Simulation summary

Compound; Symmetry; System; Functional; Remark; Result; experimental value
SnCd2SSe2; No. 156; -; LDA; -; electronic DOS in a window of about ±0.2 eV centered on the Fermi energy 0.108 states/eV per atom; -
Rh2Co3Ni; No. 12; uniaxial [001] strain of +2%; r2SCAN; -; "electronic DOS in a window of about ±0.2 eV centered on the Fermi energy 0.844 states/eV per atom; spin polarization ratio near the Fermi energy -58.29 %; maximum atom-resolved spin moment 2.092 Bohr magnetons; strain energy per atom 2.628 meV/atom; tension-positive uniaxial stress 3.663 GPa"; -
Hf2CrN3; No. 71; (001) plane strained biaxially by +1.5%; r2SCAN; -; "electronic DOS in a window of about ±0.2 eV centered on the Fermi energy 0.246 states/eV per atom; spin polarization ratio near the Fermi energy -10.27 %; maximum atom-resolved spin moment 2.739 Bohr magnetons; strain energy per atom 7.444 meV/atom; average of the two in-plane principal stresses (tension taken as positive) 7.097 GPa"; -
Sc3S4; I4/mmm; +1.6% biaxial strain in the (100) plane, other dimensions held; r²SCAN+D3(BJ); -; "electronic DOS in a window of about ±0.2 eV centered on the Fermi energy 0.279 states/eV per atom; strain energy per atom 7.133 meV/atom; average of the two in-plane principal stresses (tension taken as positive) 3.507 GPa"; -
NbPd2; Cmcm; -; LDA; -; electronic DOS in a window of about ±0.2 eV centered on the Fermi energy 0.860 states/eV per atom; -
D019 Fe3Ga; -; -; HISS; -; "electronic DOS in a window of about ±0.2 eV centered on the Fermi energy 0.390 states/eV per atom; spin polarization ratio near the Fermi energy -30.24 %; maximum atom-resolved spin moment 3.131 Bohr magnetons"; Fe3Ga (Fm-3m): ordered moment 1.7 μB (for Fe)
Ba2AuIn3; No. 8; (001) plane strained biaxially by +1.5%; r2SCAN; -; "electronic DOS in a window of about ±0.2 eV centered on the Fermi energy 0.641 states/eV per atom; strain energy per atom 2.889 meV/atom; average of the two in-plane principal stresses (tension taken as positive) 0.975 GPa"; -
ZnCdSe2; No. 123; -; BEEF-vdW; -; "electronic DOS in a window of about ±0.2 eV centered on the Fermi energy 0.370 states/eV per atom; average electron speed at the Fermi level 3.469 10⁵ m/s"; -
HfGe3Zr4N2; No. 69; -; PBEsol; -; "electronic DOS in a window of about ±0.2 eV centered on the Fermi energy 0.654 states/eV per atom; G_Hill 47.85 GPa; polycrystalline Young's modulus (Hill) 126.4 GPa; Voigt-Reuss-Hill Poisson ratio ν_VRH 0.321; isotropic aggregate VP 4.865 km/s; polycrystalline transverse sound velocity 2.497 km/s"; -
MgTiGa6; No. 123; -; HSE06; -; electronic DOS in a window of about ±0.2 eV centered on the Fermi energy 0.353 states/eV per atom; -
Ni3InSn2; No. 191; -; rSCAN; doubtful; electronic DOS in a window of about ±0.2 eV centered on the Fermi energy 0.347 states/eV per atom; -
W3Te; Pm-3n; -; MS-PBEl; -; electronic DOS in a window of about ±0.2 eV centered on the Fermi energy 0.633 states/eV per atom; -
Hf2Cu2Si2AsP; No. 99; -; HSE06; -; "electronic DOS in a window of about ±0.2 eV centered on the Fermi energy 0.104 states/eV per atom; G_Hill 91.50 GPa; polycrystalline Young's modulus (Hill) 225.4 GPa; elastic constant C11 271.7 GPa; elastic constant C12 91.76 GPa; elastic constant C13 85.63 GPa"; -
Y2AuZnSi2; No. 187; -; WC; -; electronic DOS in a window of about ±0.2 eV centered on the Fermi energy 0.624 states/eV per atom; -
Ge7C; Amm2; -0.8% biaxial strain in the (001) plane; GFN1-xTB (tight binding); -; "electronic DOS in a window of about ±0.2 eV centered on the Fermi energy 0.146 states/eV per atom; strain energy per atom 0.972 meV/atom; average of the two in-plane principal stresses (tension taken as positive) -0.949 GPa"; -
Hf2Pb; No. 63; -; optB86b-vdW; -; electronic DOS in a window of about ±0.2 eV centered on the Fermi energy 0.836 states/eV per atom; -
TaNiSi; No. 216; at 5 GPa; LAK; -; "electronic DOS in a window of about ±0.2 eV centered on the Fermi energy 0.645 states/eV per atom; average electron speed at the Fermi level 4.138 10⁵ m/s"; -
PtAu; No. 194; -; r2SCAN; -; "electronic DOS in a window of about ±0.2 eV centered on the Fermi energy 0.504 states/eV per atom; average electron speed at the Fermi level 7.306 10⁵ m/s; direction-averaged ωp 6.853 eV; ωp (basal plane) 7.292 eV; Drude ħω_p (c-axis component) 5.878 eV; bulk resistivity × MFP, directional mean 8.600 10⁻¹⁶ Ω m²"; -
CaCo2Ge2; No. 139; -; r2SCAN; -; electronic DOS in a window of about ±0.2 eV centered on the Fermi energy 0.366 states/eV per atom; -
CsCl-type AuMg; -; (001) plane strained biaxially by +2.25%; SOGGA; -; "electronic DOS in a window of about ±0.2 eV centered on the Fermi energy 0.280 states/eV per atom; average electron speed at the Fermi level 13.40 10⁵ m/s; strain energy per atom 2.848 meV/atom; average of the two in-plane principal stresses (tension taken as positive) 1.549 GPa"; -
ZrC; No. 191; -; r2SCAN; -; electronic DOS in a window of about ±0.2 eV centered on the Fermi energy 0.442 states/eV per atom; -
Y4MgZn; No. 123; -; rSCAN; -; electronic DOS in a window of about ±0.2 eV centered on the Fermi energy 1.254 states/eV per atom; -
Pd2PtAu; No. 123; -; r2SCAN; -; "electronic DOS in a window of about ±0.2 eV centered on the Fermi energy 1.485 states/eV per atom; average electron speed at the Fermi level 2.685 10⁵ m/s"; -
MoPt3; No. 139; -; r2SCAN; -; "electronic DOS in a window of about ±0.2 eV centered on the Fermi energy 0.723 states/eV per atom; average electron speed at the Fermi level 4.545 10⁵ m/s"; -
TaNbCSn; No. 164; -; HSE06; -; electronic DOS in a window of about ±0.2 eV centered on the Fermi energy 0.335 states/eV per atom; -
SrPdAl3; No. 107; [001]–[110] shear strain: +2.25%; r2SCAN; -; "electronic DOS in a window of about ±0.2 eV centered on the Fermi energy 0.416 states/eV per atom; strain energy per atom 1.364 meV/atom; τ_shear 0.958 GPa"; -
In2Al2AsBi3; No. 160; at the lattice parameters of In2Al2AsSb3; r2SCAN; -; electronic DOS in a window of about ±0.2 eV centered on the Fermi energy 0.034 states/eV per atom; -
Zr2AlC; No. 166; -; LAK; -; "electronic DOS in a window of about ±0.2 eV centered on the Fermi energy 0.272 states/eV per atom; average electron speed at the Fermi level 5.879 10⁵ m/s"; -
Cu3Au2Sn; No. 12; -; r²SCAN+SOC; -; electronic DOS in a window of about ±0.2 eV centered on the Fermi energy 0.290 states/eV per atom; -
Zr3Sn; No. 194; -; r2SCAN; -; electronic DOS in a window of about ±0.2 eV centered on the Fermi energy 0.791 states/eV per atom; -
cubic Pt3Al; -; -; LDA (VWN)+SOC; -; "electronic DOS in a window of about ±0.2 eV centered on the Fermi energy 0.650 states/eV per atom; average electron speed at the Fermi level 3.514 10⁵ m/s"; -
NbTaS3Se; P3m1; -; r²SCAN+rVV10; -; electronic DOS in a window of about ±0.2 eV centered on the Fermi energy 0.572 states/eV per atom; -